{"formula": "YSi2", "sg": "P6/mmm", "case": "+3.6% uniaxial strain along [1-100], other dimensions held", "xc": "r2SCAN+rVV10", "density of states within about 0.2 eV of the Fermi level [states/eV per atom]": 0.543, "mean Fermi velocity [10⁵ m/s]": 7.299, "uniaxial stress, positive in tension [GPa]": 3.413}
{"formula": "AgSn", "sg": "Cmcm", "xc": "HISS", "density of states within about 0.2 eV of the Fermi level [states/eV per atom]": 0.310}
{"formula": "ScGaAl", "sg": "P-6m2", "xc": "SCAN", "density of states within about 0.2 eV of the Fermi level [states/eV per atom]": 0.359, "mean Fermi velocity [10⁵ m/s]": 5.887}
{"formula": "ScHfGa6", "sg": "P4/mmm", "xc": "DFT-r2SCAN", "remark": "doubtful", "density of states within about 0.2 eV of the Fermi level [states/eV per atom]": 0.226}
{"formula": "La2Ni2Ga", "sg": "Immm", "xc": "DFT-r2SCAN", "density of states within about 0.2 eV of the Fermi level [states/eV per atom]": 0.698, "shear modulus (Hill average) [GPa]": 24.74, "Young's modulus (Hill average) [GPa]": 67.22, "Poisson's ratio (Hill average)": 0.359, "longitudinal speed of sound in a polycrystal [km/s]": 3.857, "transverse speed of sound in a polycrystal [km/s]": 1.810}
{"formula": "LiO8", "sg": "Cm", "case": "at p = 1.5 GPa", "xc": "DFT-PBEsol", "density of states within about 0.2 eV of the Fermi level [states/eV per atom]": 0.274}
{"formula": "VWIrPt", "sg": "Pmmm", "case": "cell parameters taken from VWIrNi", "xc": "WC", "density of states within about 0.2 eV of the Fermi level [states/eV per atom]": 0.496, "mean Fermi velocity [10⁵ m/s]": 6.144}
{"formula": "FeCu2Zn4", "sg": "I4/mmm", "xc": "DFT-PBEsol", "density of states within about 0.2 eV of the Fermi level [states/eV per atom]": 0.586, "spin polarisation near the Fermi level [%]": -38.21, "largest spin moment on one atom [μB]": 2.101}
{"formula": "CrAu3", "sg": "Pm-3m", "xc": "rMGGAC", "density of states within about 0.2 eV of the Fermi level [states/eV per atom]": 0.292, "mean Fermi velocity [10⁵ m/s]": 7.285, "spin polarisation near the Fermi level [%]": -22.53, "largest spin moment on one atom [μB]": 4.034}
{"formula": "NbWMoC3", "sg": "Cm", "xc": "HSEsol", "density of states within about 0.2 eV of the Fermi level [states/eV per atom]": 0.412}
{"formula": "CuRh2Pt", "sg": "I4/mmm", "case": "cell parameters taken from IrRh2Pt", "xc": "OFR2", "density of states within about 0.2 eV of the Fermi level [states/eV per atom]": 1.163, "mean Fermi velocity [10⁵ m/s]": 2.580}
{"formula": "SnNBr", "sg": "P4/nmm", "xc": "DFT-PBEsol", "remark": "doubtful", "density of states within about 0.2 eV of the Fermi level [states/eV per atom]": 0.350}
{"formula": "Ag3AsSe4", "sg": "P-43m", "case": "-2.4% (111) biaxial strain, out-of-plane dimension fixed", "xc": "DFT-PBEsol", "remark": "doubtful", "density of states within about 0.2 eV of the Fermi level [states/eV per atom]": 0.438}
{"formula": "Au3InSb2", "sg": "I4/mmm", "xc": "DFT-PBEsol", "density of states within about 0.2 eV of the Fermi level [states/eV per atom]": 0.426}
{"formula": "HfMoB4", "sg": "Immm", "xc": "rev-vdW-DF2", "density of states within about 0.2 eV of the Fermi level [states/eV per atom]": 0.265}
{"formula": "NbRh", "sg": "P4/mmm", "case": "under +3.6% shear between [100] and [001]", "xc": "HISS", "density of states within about 0.2 eV of the Fermi level [states/eV per atom]": 0.660, "mean Fermi velocity [10⁵ m/s]": 7.365, "energy relative to the unstrained cell [meV/atom]": 7.350, "shear stress [GPa]": 4.166}
{"formula": "rock-salt ZrN", "sg": "Fm-3m", "case": "ε_biax = -3% in the (111) plane", "xc": "DFT-PBEsol", "density of states within about 0.2 eV of the Fermi level [states/eV per atom]": 0.307, "mean Fermi velocity [10⁵ m/s]": 10.18, "Drude plasma energy (mean over directions) [eV]": 8.789, "Drude plasma energy (in the basal plane) [eV]": 8.859, "Drude plasma energy (along c) [eV]": 8.648, "resistivity times mean free path, ρλ (mean over directions) [10⁻¹⁶ Ω m²]": 6.863, "measured": "ZrN (Fm-3m): plasma energy = 7.66 eV (film, 295 K, Drude-Lorentz fit to published optical spectra), plasma energy = 8.07 eV (at room temperature, by spectroscopic ellipsometry, on an epitaxial film)"}
{"formula": "hexagonal WC", "sg": "P-6m2", "xc": "vdW-DF3-opt2", "density of states within about 0.2 eV of the Fermi level [states/eV per atom]": 0.149}
{"formula": "V3Mo3Ge2Si", "sg": "P-62m", "xc": "r2SCAN+SOC", "density of states within about 0.2 eV of the Fermi level [states/eV per atom]": 0.460}
{"formula": "hexagonal ZrO", "sg": "P-62m", "xc": "HSE03", "density of states within about 0.2 eV of the Fermi level [states/eV per atom]": 0.021}
{"formula": "ScNi4In", "sg": "Cmmm", "xc": "DFT-HSE06", "density of states within about 0.2 eV of the Fermi level [states/eV per atom]": 0.467}
{"formula": "TaNb2N3", "sg": "P4/mmm", "xc": "DFT-r2SCAN", "density of states within about 0.2 eV of the Fermi level [states/eV per atom]": 0.723}
{"formula": "TiTaGaAl", "sg": "Pmmm", "xc": "DFT-HSE06", "density of states within about 0.2 eV of the Fermi level [states/eV per atom]": 0.395, "mean Fermi velocity [10⁵ m/s]": 6.701, "shear modulus (Hill average) [GPa]": 81.44, "Young's modulus (Hill average) [GPa]": 206.6, "Poisson's ratio (Hill average)": 0.268, "longitudinal speed of sound in a polycrystal [km/s]": 5.515}
{"formula": "LaIrGa3", "sg": "I4mm", "xc": "vdW-DF2", "density of states within about 0.2 eV of the Fermi level [states/eV per atom]": 0.673}
{"formula": "Mg5In", "sg": "R32", "xc": "DFT-HSE06", "density of states within about 0.2 eV of the Fermi level [states/eV per atom]": 0.354}
{"formula": "ZrRh2Cu", "sg": "P4/mmm", "xc": "vdW-DF3-opt1", "density of states within about 0.2 eV of the Fermi level [states/eV per atom]": 0.844, "mean Fermi velocity [10⁵ m/s]": 3.063}
{"formula": "NbAuAl", "sg": "P-6m2", "xc": "DFT-HSE06", "density of states within about 0.2 eV of the Fermi level [states/eV per atom]": 0.460, "mean Fermi velocity [10⁵ m/s]": 3.284}
{"formula": "Si", "sg": "P-62m", "xc": "HISS", "remark": "doubtful: differences from other cells or methods may come from unequal k-meshes, smearings or other settings", "density of states within about 0.2 eV of the Fermi level [states/eV per atom]": 0.361}
{"formula": "SnSe", "sg": "P3m1", "case": "cell parameters taken from GeSe", "xc": "r2SCAN+rVV10", "density of states within about 0.2 eV of the Fermi level [states/eV per atom]": 0.112}
{"formula": "Ti4MoIr3", "sg": "P4/mmm", "xc": "HSE12s", "density of states within about 0.2 eV of the Fermi level [states/eV per atom]": 0.663}
{"formula": "LaGaSi", "sg": "C2/m", "xc": "DFT-HSE06", "density of states within about 0.2 eV of the Fermi level [states/eV per atom]": 0.226}
{"formula": "WRu2Ge", "sg": "P4/mmm", "xc": "optB86b-vdW", "density of states within about 0.2 eV of the Fermi level [states/eV per atom]": 0.706, "mean Fermi velocity [10⁵ m/s]": 4.738}